Computed values

t-zirconium dioxide, -1.5% biaxial strain in the (001) plane / DFT-PBE (remark: without LO-TO splitting) / top zone-centre optical mode: 651 cm^-1; vs experimental value: unstrained ZrO2 (tetragonal, P42/nmc): highest zone-centre phonon 648 cm⁻¹ (powder, Raman spectroscopy)
Ta2Cr2CN3 [C2/m, monoclinic] / MACE-MPA-0 (machine-learned potential) (remark: without LO-TO splitting) / top zone-centre optical mode: 623 cm^-1
MoTe2 (molybdenum ditelluride), two-dimensional crystal / DFT (LDA) (remark: without LO-TO splitting) / top zone-centre optical mode: 299 cm^-1
MgCu2TiO4 [P-6m2, hexagonal] / PET-OMat-S (machine-learned potential) (remark: without LO-TO splitting) / top zone-centre optical mode: 506 cm^-1
Pb2OS [R-3m, rhombohedral] / MACE-MPA-0 (machine-learned potential) (remark: without LO-TO splitting) / top zone-centre optical mode: 265 cm^-1
B2 ScPt / DFT (r2SCAN) (remark: without LO-TO splitting) / top zone-centre optical mode: 163 cm^-1
cubic rhenium trioxide / WC (remark: without LO-TO splitting) / top zone-centre optical mode: 738 cm^-1
WS2 (tungsten disulphide) [P63/mmc, hexagonal], -2.4% biaxial strain in the (0001) plane / PBE+D3(BJ) (remark: without LO-TO splitting) / top zone-centre optical mode: 448 cm^-1; vs experimental value: unstrained WS2 (P63/mmc): highest zone-centre phonon 438.3 cm⁻¹ (powder, 300 K, infrared reflectance)
KMgAs [P4/nmm, tetragonal], on the lattice of KMgSb / PET-OMat-S (machine-learned potential) (remark: without LO-TO splitting) / top zone-centre optical mode: 257 cm^-1
AgP2 (silver diphosphide) [P21/c, monoclinic], +4.5% shear strain between [001] and [010] / DFT-PBE (remark: without LO-TO splitting) / top zone-centre optical mode: 454 cm^-1
Ni3Fe4 [C2/m, monoclinic] / PET-OMat-S (machine-learned potential) (remark: without LO-TO splitting) / top zone-centre optical mode: 279 cm^-1
CuCoAl2 [P4/mmm, tetragonal] / revPBE (remark: without LO-TO splitting) / top zone-centre optical mode: 348 cm^-1
L10 NiFe / DFT-PBEsol (remark: without LO-TO splitting) / top zone-centre optical mode: 300 cm^-1
AgLu2Ge2 [P4/mbm, tetragonal] / PET-OMat-S (machine-learned potential) (remark: without LO-TO splitting) / top zone-centre optical mode: 235 cm^-1
L12 ZrIr3 [Pm-3m, cubic] / DFT-PBE (remark: without LO-TO splitting) / top zone-centre optical mode: 202 cm^-1
Ti7PdSi8 [Pm, monoclinic] / MACE-MPA-0 (machine-learned potential) (remark: without LO-TO splitting) / top zone-centre optical mode: 391 cm^-1
ordered Ta0.25Nb0.75N [Pmm2, orthorhombic], +1.5% biaxial strain in the (001) plane / DFT-PBEsol (remark: without LO-TO splitting) / top zone-centre optical mode: 584 cm^-1
rocksalt titanium mononitride [Fm-3m, cubic] / DFT (r2SCAN) (remark: without LO-TO splitting) / top zone-centre optical mode: 523 cm^-1
wurtzite cadmium sulphide / DFT-PBEsol (remark: without LO-TO splitting) / top zone-centre optical mode: 295 cm^-1; vs experimental value: CdS (F-43m): highest zone-centre phonon 246 cm⁻¹ (film, 4.1 nm, 100 K, in situ resonant Raman)
Pb2HgSe3 [Immm, orthorhombic] / PET-OMat-S (machine-learned potential) (remark: without LO-TO splitting) / top zone-centre optical mode: 132 cm^-1
LiZnP [F-43m], -0.5% uniaxial strain along [001] / DFT-PBEsol (remark: without LO-TO splitting) / top zone-centre optical mode: 384 cm^-1; vs experimental value: unstrained LiZnP (F-43m): highest zone-centre phonon 363 cm⁻¹ (Raman scattering)
Ni2AgCuSn4 [P2/m, monoclinic] / SevenNet-l3i5 (machine-learned potential) (remark: without LO-TO splitting) / top zone-centre optical mode: 241 cm^-1
GeS (germanium monosulfide) [R3m, rhombohedral] / r²SCAN+rVV10 (remark: without LO-TO splitting) / top zone-centre optical mode: 234 cm^-1
antifluorite dimagnesium carbide, -3.6% uniaxial strain along [001], other dimensions held / DFT-PBEsol (remark: without LO-TO splitting) / top zone-centre optical mode: 435 cm^-1
In5Sn [R32] / PET-MAD-S 1.6 (machine-learned potential) (remark: without LO-TO splitting) / top zone-centre optical mode: 109 cm^-1
CdIn2Se4 [P-42m], -3.6% uniaxial strain along [100], other dimensions held / DFT-PBEsol (remark: without LO-TO splitting) / top zone-centre optical mode: 217 cm^-1
In2CrO6 [P-31m], +3% uniaxial strain along [0001] / MACE-MPA-0+D3(BJ) (machine-learned potential) (remark: without LO-TO splitting) / top zone-centre optical mode: 573 cm^-1
Pb2TiSiO6 [Fm-3m, cubic] / MACE-MPA-0 (machine-learned potential) (remark: without LO-TO splitting) / top zone-centre optical mode: 726 cm^-1
Li2Ca2PAs [Pmm2] / DFT-PBE (remark: without LO-TO splitting) / top zone-centre optical mode: 463 cm^-1
Cu4InBi [P-6m2, hexagonal] / PET-OMat-S (machine-learned potential) (remark: without LO-TO splitting) / top zone-centre optical mode: 168 cm^-1
LiInOTe [Pmm2, orthorhombic], -1.5% biaxial strain in the (001) plane / DFT (r2SCAN) (remark: doubtful: it relaxed to a cell whose proportions differ from the given one's by over 8%; without LO-TO splitting) / top zone-centre optical mode: 441 cm^-1
ordered W0.5Mo0.5S2, two-dimensional crystal, +3% uniaxial strain in its plane, at right angles to a shortest lattice vector / DFT-PBEsol (remark: without LO-TO splitting) / top zone-centre optical mode: 454 cm^-1